Simulation summary

ScFe (C2/m, #12) | r2SCAN | theoretical bandgap 0.00 eV
baddeleyite titania | r2SCAN | magnetization M 0.00 Bohr magnetons per atom
BeCoAlO4 (Pnma, #62) | r²SCAN+U | ΔH_f -2.54 eV per atom
Co7Ni (Fm-3m, #225) | r2SCAN | mass per unit volume 9.10 g/cm3 | energy relative to competing phases 17 meV/atom | cohesive energy of the solid 4.71 eV per atom | D(E_F) 0.77 per eV per atom
Cu2Ni2O5 (I-4m2, #119) | the learned potential PET-OMATPES, at its own relaxed structure and not DFT's | MLIP-relaxed volume 9.80 Å³ per atom | formation energy from a machine learning potential at its own optimized geometries -0.852 eV per atom | formation energy with respect to competing phases, with relaxations and energies from the same ML interatomic potential 93 meV/atom
CuNiCoFeO4 (P21/m, #11) | r²SCAN+U | average volume per atom 10.4 Å³ per atom
GaAlP2 (P-4m2, #115) | AFQMC on cohesion (with the RPA's size correction) | auxiliary-field QMC cohesive energy E_coh 4.03 eV per atom | relative correlation contribution to the cohesive energy 41 %
zinc orthotellurate (R3, #146) | r²SCANh | magnetization M 0.00 Bohr magnetons per atom
CoPt2Te4 (Fd-3m) | vdW-DF-cx | magnetization M 0.00 Bohr magnetons per atom
Nb3InBi (R-3m, #166) | r²SCAN+rVV10 | magnetization M 0.00 Bohr magnetons per atom
Ti4B2N (P21, #4) | r2SCAN | average volume per atom 11.3 Å³ per atom
RhOF (Pmn21, #31) | r2SCAN | incompressibility 158 GPa
ZnScGaZrN4 (R3m) | diffusion Monte Carlo on cohesion (with LDA's fixed nodes) | E_coh (DMC) 5.40 eV per atom
TaVO4 (I41md) | a test of r²SCAN+U's magnetic order (no splitting calculated) (remark: not an altermagnet) | HSE06-calculated average altermagnetic (AM) splitting of opposite-spin bands 0.000 eV
ferroferric oxide (I212121, #24) | r²SCAN+U | theoretical bandgap 0.92 eV
cubic perovskite strontium ferrate(IV) (Pm-3m, #221), (210) surface | r2SCAN | surface energy 1.22 J/m^2
Mn2VI6 (Pnnm, #58) | HSE06 | magnetization M 0.00 Bohr magnetons per atom
HB3O5 (P21), (101) surface | r2SCAN | surface energy 0.40 J/m^2
beta-lead(II) fluoride | HSE06 | theoretical bandgap 5.73 eV; vs lab value: band gap = 5.84 eV (298 K, reflectance)
Sr2ScO3 (Immm) | r2SCAN | mass per unit volume 4.63 g/cm3 | energy relative to competing phases 85 meV/atom | cohesive energy of the solid 5.72 eV per atom | D(E_F) 0.09 per eV per atom
Y2GeO (I-42d, #122) | r2SCAN | ΔE (α-NaFeO2 type − this phase) 56 meV/atom
Hf2MoC3 (P-3m1, #164) | r²SCAN+DMFT at 600 K with a fixed double counting, paramagnetic | band gap of the paramagnetic state from DMFT 0.0 eV | DMFT mass enhancement 1.07 | electronic specific heat coefficient γ per formula unit from dynamical mean-field theory 3.3 mJ/(mol K²) | maximum DMFT instantaneous local moment √⟨m_z²⟩ 1.74 μB | DMFT long-time local moment along one axis in the paramagnetic state, maximum over sites 0.07 μB
MgIr2Zn5 (Amm2, #38) | r2SCAN | ΔH_f -0.25 eV per atom
BaAgAs (P-6m2, #187) | HSEsol | theoretical bandgap 0.30 eV